Calculated properties

In the lab, Si0.5Ge0.5 (diamond-type random alloy, Fd-3m) shows a highest zone-centre phonon of 490 cm⁻¹ (film, 300 K, Raman scattering). Calculations on zinc-blende SiGe [F-43m] (+0.5% biaxial strain in the (001) plane) with r2SCAN (remark: without LO-TO splitting) yield a highest-frequency Γ mode without LO–TO splitting of 412 cm^-1. Experiment gives unstrained BaTiO3 (tetragonal perovskite, P4mm) a highest zone-centre phonon of 520 cm⁻¹ (powder, 300 K, Raman spectroscopy). With PET-MAD-S 1.6 (machine-learned potential), we obtain for hexagonal BaTiO3 [P63/mmc] (+2% uniaxial strain along [1-100], other dimensions held) (remark: without LO-TO splitting) a highest-frequency Γ mode without LO–TO splitting of 759 cm^-1. With PBEsol, we obtain for Pd$_2$AgLi [No. 225] (remark: without LO-TO splitting) a highest-frequency Γ mode without LO–TO splitting of 337 cm^-1. With PET-OMAD-S (machine-learned potential), we obtain for CaF2-type cobalt disilicide (+1% uniaxial strain along [111], other dimensions held) (remark: without LO-TO splitting) a highest-frequency Γ mode without LO–TO splitting of 335 cm^-1. Calculations on InB3N4 [P-43m] with PET-OMat-S (machine-learned potential) (remark: without LO-TO splitting) yield a highest-frequency Γ mode without LO–TO splitting of 952 cm^-1. With SevenNet-0 (machine-learned potential), we obtain for L10 CoNi [P4/mmm] (at 10 GPa) (remark: without LO-TO splitting) a highest-frequency Γ mode without LO–TO splitting of 311 cm^-1. With PET-OMat-S (machine-learned potential), we obtain for B1 hafnium nitride (+2.4% biaxial strain in the (001) plane, other dimensions held) (remark: without LO-TO splitting) a highest-frequency Γ mode without LO–TO splitting of 467 cm^-1. With LDA, we obtain for Pb4C3Ge [P-43m] (remark: without LO-TO splitting) a highest-frequency Γ mode without LO–TO splitting of 499 cm^-1.